LaYO3 (space group #156), (11-20) face, 7.6 Å slab / LDA / calculated minimum direct band gap: 3.146 eV
InAlPAs (space group #160) / r²SCAN+rVV10 / calculated minimum direct band gap: 1.322 eV
MoO2Br2 (space group Cc), sheet, 2 layers / HSE06@PBE (remark: doubtful: the step to a band edge, which was taken from another method's bands, may not hold here) / calculated minimum direct band gap: 2.301 eV
In2GaAs3 (space group I-4m2), (100) surface, 8.4 Å film / HSE06 / calculated minimum direct band gap: 1.564 eV
Ga3AlAs3Sb (space group #8), (0 1 0) face, 4.1 Å slab / HSE06@PBE / calculated minimum direct band gap: 2.239 eV
9R-ZnS (space group #160), (11-20) face, 7.7 Å slab / RPBE+U / calculated minimum direct band gap: 3.036 eV; vs experiment: bulk ZnS (zincblende, F-43m): band gap = 3.8 eV (direct)
antifluorite K2Se, (1 1 1) face, 12.9 Å slab / HSE06@PBE / calculated minimum direct band gap: 3.036 eV
CuPt-ordered InAlP2 (space group #160), (11-20) face, 4.0 Å slab / AM05 / calculated minimum direct band gap: 2.161 eV; vs experiment: Al0.5In0.5P (alloy, F-43m): smallest direct gap = 2.69 eV (film, 5 K)
hexagonal GaS, 2D form, 1-layer-thick film / PBE0@PBE / calculated minimum direct band gap: 4.400 eV; vs experiment: bulk GaS (P63/mmc): smallest direct gap = 2.8 eV (298 K, approximate one-photon absorption edge)
Rb2CaH4, (001) slab, approximately 15 Å thick / PBEsol / calculated minimum direct band gap: 3.016 eV
ZnCl2 (space group #122), (1 1 0) face, 7.8 Å slab / HSE06@PBE / calculated minimum direct band gap: 5.363 eV
orthorhombic GeSe, 2D form, layer count 2 / HSE06 / calculated minimum direct band gap: 1.489 eV; vs experiment: GeSe (Pnma): smallest direct gap = 1.52 eV (nanostructure, 4 layers, diffuse reflectance)
BaSeS3 (space group #11), (0 0 1) face, 13.6 Å slab / PBE+D3 / calculated minimum direct band gap: 0.979 eV
In3PAsSb (space group #44), (1 0 0) face, 11.1 Å slab / r2SCAN / calculated minimum direct band gap: 0.699 eV
MgZnO2 (space group #160), (11-20) face, 8.2 Å slab / PBE / calculated minimum direct band gap: 2.036 eV; vs experiment: MgZnO2 (alloy, P63mc): band gap = 4.5 eV (film)
alpha-NaFeO2-type KBiS2, (11-20) face, 6.2 Å slab / HSE06@PBE / calculated minimum direct band gap: 1.440 eV; vs experiment: bulk KBiS2 (alloy, Fm-3m): band gap = 1.23 eV (diffuse reflectance)
ZnGeN2 (space group #160), (11-20) face, 8.1 Å slab / HSE06 / calculated minimum direct band gap: 1.292 eV; vs experiment: bulk ZnGeN2 (Pna21): band gap = 3.4 eV (direct)
BiSbSeTe2 (space group R3m), sheet, 2 layers / LDA / calculated minimum direct band gap: 0.448 eV
CdHgSSe (space group #160), (11-20) face, 4.2 Å slab / HSE03 / calculated minimum direct band gap: 2.211 eV
Pb2SnSeTe2 (space group #164), (10-10) face, 15.7 Å slab / HSE06 / calculated minimum direct band gap: 0.937 eV
HfSiO4 (space group #65), (0 1 0) face, 9.8 Å slab / HSE06@PBE / calculated minimum direct band gap: 3.022 eV
WMoS4 (space group #59) / LDA / calculated minimum direct band gap: 1.437 eV; vs experiment: Mo0.5W0.5S2 (alloy, 2H, P63/mmc): smallest direct gap = 1.94 eV (80 K, reflectance spectroscopy)
rock-salt AgBr (space group #225), (0 0 1) face, 5.8 Å slab / HSE06@PBE / calculated minimum direct band gap: 3.388 eV; vs experiment: bulk AgBr (phase not stated): smallest direct gap = 4.44 eV (4.2 K, exciton peak plus binding energy, optical absorption)
tetradymite-type Bi2SeTe2, 2D form, 1-layer-thick film / r²SCAN+D3(BJ) / calculated minimum direct band gap: 1.478 eV; vs experiment: bulk Bi2SeTe2 (kawazulite, rhombohedral tetradymite-type, R-3m): band gap = 0.28 eV (295 K, infrared transmission)
MgZnI4 (space group #10), 2D form, 1-layer-thick film / HSE06@PBE / calculated minimum direct band gap: 3.285 eV
SnGeSe2 (space group #26), 2D form, 1-layer-thick film / PBE / calculated minimum direct band gap: 1.173 eV
ZnSiN2 (space group R3m), (11-20) surface, 9.2 Å film / HSE03 / calculated minimum direct band gap: 2.126 eV
wurtzite InP, (11-20) face, 4.1 Å slab / r2SCAN / calculated minimum direct band gap: 2.314 eV; vs experiment: InP (P63mc): band gap = 1.42 eV (nanostructure, 300 K, photoluminescence)
In5As2Sb3 (space group R3m), (11-20) surface, 6.7 Å film / r2SCAN / calculated minimum direct band gap: 0.818 eV; vs experiment: bulk InAs0.4Sb0.6 (alloy, F-43m): optical gap = 0.1 eV (298 K, approximate composition of gap minimum; may be raised by Moss-Burstein shift, optical absorption)
Al2CO (space group P-6m2), (11-20) surface, 8.6 Å film / PBEsol / calculated minimum direct band gap: 2.438 eV
CdHgS2 (space group #31), (1 0 0) face, 4.2 Å slab / HSE06@PBE / calculated minimum direct band gap: 2.768 eV
fluorite CdF2 (space group #225) / r2SCAN / calculated minimum direct band gap: 4.306 eV; vs experiment: smallest direct gap = 8.7 eV